DFT results

According to PBE+D3(BJ), In2SeS in P-3m1 (-4.5% biaxial strain in the (0001) plane) (remark: without LO-TO splitting) has a maximum zone-center phonon frequency (no LO-TO splitting) of 302 cm⁻¹.

At the DFT (PBEsol) level, FePtNi6 in Cmcm shows an average volume per atom of 11 Å^3/atom.

At the MACE-MPA-0 (machine-learned potential) level, GeSi3O8 in #149 (38% unlike-species pairs, P312 ordering) shows a ΔEf of -2.7 eV/atom.

At the LDA+U level, CuMnO2 (copper manganese oxide) in #2 (5 GPa) shows a largest atomic spin magnetic moment of 3.695 Bohr magnetons. Experiment gives CuMnO2 (triclinic, magnetically ordered, P-1) at ambient pressure an ordered moment of 3.05 μB (powder, for Mn, earlier neutron diffraction).

According to PET-OMat-S (machine-learned potential), B3PAsSb in #8 has a Debye temperature (elastic) of 622.8 K.

According to WC, In2ScAlN4 (indium scandium aluminum nitride) in #8 has an average volume per atom of 14 Å^3/atom.

According to GW (G0W0@PBE), Al2Ga2N3P in #6 has a theoretical Eg of 1.5 eV.

According to PET-OMat-S (machine-learned potential), La2IrCuSb4 (lanthanum iridium copper antimonide) in #115 (remark: without LO-TO splitting) has a maximum zone-center phonon frequency (no LO-TO splitting) of 178 cm⁻¹.

At the vdW-DF level, BaNiF4 (barium nickel fluoride) in #36 (-0.75% uniaxial deformation along [100]) shows a largest atomic spin magnetic moment of 1.706 Bohr magnetons. Measurements on unstrained BaNiF4 (orthorhombic, Cmc21) find an ordered moment of 1.96 μB (for Ni, 4.2 K).

According to EAM (force field), B2 TiAu in Pm-3m has an average volume per atom of 18 Å^3/atom. Experimentally, it has a volume of 17.23 Å³/atom (diffraction).

At the DFT (PBEsol) level, NaSnP in P63mc shows a bulk modulus B of 34 GPa.

According to PET-MAD-S 1.6 (machine-learned potential), MoPdGe (molybdenum palladium germanide) in #129 has a Voigt–Reuss–Hill shear modulus of 25.10 GPa, a Young's modulus E in the Hill approximation of 71.71 GPa, an elastic tensor component C11 of 211.0 GPa, an elastic tensor component C12 of 187.7 GPa, an elastic tensor component C13 of 101.0 GPa and an elastic tensor component C33 of 305.3 GPa.

At the DFT (PBE) level, HfTiN2 (hafnium titanium nitride) in #123 (keeping the HfZrN2 lattice) shows an electronic density of states near the Fermi level (within about 0.2 eV) of 0.471 states/eV per atom and an average band velocity magnitude at EF of 6.558 10⁵ m/s.

According to DFT (r2SCAN), rock-salt PbS (under uniaxial strain of +2.4% in the [001] direction, other dimensions fixed) (remark: without LO-TO splitting) has a maximum zone-center phonon frequency (no LO-TO splitting) of 59 cm⁻¹. In the lab, unstrained PbS (Fm-3m) shows a highest zone-centre phonon of 65 cm⁻¹ (at 300 K).

According to DFT (PBEsol), PbSi2N4 in #74 has a Voigt–Reuss–Hill shear modulus of 144.2 GPa, a Young's modulus E in the Hill approximation of 355.3 GPa, a Poisson's ratio (Hill) of 0.232, a polycrystalline longitudinal sound velocity of 7.570 km/s, a polycrystalline shear wave velocity of 4.474 km/s and a Debye temperature (elastic) of 673.6 K.

At the PET-OMAD-S+D3(BJ) (machine-learned potential) level, AlN (aluminum nitride) in #225 shows an average volume per atom of 8 Å^3/atom. When AlN (P63mc) is measured, the volume is 10.43 Å³/atom (diffraction).

According to GW (G0W0@PBE), Sc2InAlN4 (scandium indium aluminum nitride) in #10 (-1% biaxial strain parallel to (001)) has a theoretical Eg of 2.5 eV.

At the GFN1-xTB (tight binding) level, Si2GeN4 in #11 (-2.4% biaxial strain parallel to (100)) shows a directional harmonic mean hole mass ⟨1/mh*⟩⁻¹ of 2.009 mₑ, a total energy per atom referenced to zero strain of 13.81 meV atom⁻¹ and an average in-plane stress (σxx + σyy)/2 (tensile > 0) of -7.980 GPa.

At the revTPSS level, LaLuAl2O6 in P-3m1 shows a directional harmonic mean hole mass ⟨1/mh*⟩⁻¹ of 1.798 mₑ.

According to DFT (r2SCAN), TaTiWMo intermetallic in #59 (-3% uniaxial deformation along [100]) has an a-axis lattice constant of 3.117 angstrom, a unit-cell parameter b of 4.617 angstrom, a unit-cell edge length c of 9.027 angstrom, a density ρ of 13.00 g/cm³, a ⟨dNN⟩ of 2.706 angstrom and a shortest bond length from Ta to its first coordination sphere of 2.729 angstrom.

According to DFT (PBEsol), Sr2AsVO6 in #123 has a density ρ of 5.684 g/cm³, a ⟨dNN⟩ of 2.090 angstrom, an a-axis lattice constant of 3.851 angstrom, a unit-cell edge length c of 7.821 angstrom and an average As-site bond length (6 nearest neighbors) of 1.937 angstrom.

At the PET-OMat-S (machine-learned potential) level, A15 PtTi3 (+3% uniaxial deformation along [111]) shows an average volume per atom of 16 Å^3/atom. In experiments on unstrained PtTi3 (Pm-3n), the volume is 15.91 Å³/atom (diffraction).

At the DFT-LDA level, AlGa3B2N6 in #8 (remark: doubtful: it includes the strain energy of another functional's geometry) shows a ΔEf of -0.5 eV/atom.

According to WC, a 2D form of W2S3Se has a theoretical Eg of 1.8 eV.

According to DFT (PBE), Ba3ZrTi2O9 (barium zirconium titanium oxide) in #35 (remark: doubtful: it includes the strain energy of another functional's geometry) has a ΔEf of -3.2 eV/atom.

According to rSCAN, PdPt3Si4 in Pm has a theoretical Eg of 0.0 eV.

At the DFT (PBE) level, ZrTaAl2 intermetallic in #25 (keeping the ZrTaSi2 lattice) shows an electronic density of states near the Fermi level (within about 0.2 eV) of 0.610 states/eV per atom and an average band velocity magnitude at EF of 4.021 10⁵ m/s.

At the DFT (PBEsol) level, ScC in Fm-3m (on the lattice of NbC) shows an electronic density of states near the Fermi level (within about 0.2 eV) of 0.602 states/eV per atom, an average band velocity magnitude at EF of 6.337 10⁵ m/s, a Voigt–Reuss–Hill shear modulus of 101.5 GPa, a Young's modulus E in the Hill approximation of 269.4 GPa, an elastic tensor component C11 of 536.9 GPa and an elastic tensor component C12 of 122.8 GPa.

At the PET-OMat-S (machine-learned potential) level, LiMgPdSn intermetallic in #216 shows an average volume per atom of 17 Å^3/atom. When LiMgPdSn (F-43m) is measured, the volume is 16.54 Å³/atom (diffraction).

At the SCAN level, Mg3ZnO4 in Pm-3m (+0.8% biaxial strain in the (001) plane) shows an average volume per atom of 9 Å^3/atom.

According to rev-vdW-DF2, a 2D form of Hf2TiS6 (hafnium titanium sulfide) has an electron affinity of 5.7 eV.

At the DFT (r2SCAN) level, half-Heusler SnPtTh (remark: doubtful) shows an electron band mass of 0.35 mₑ.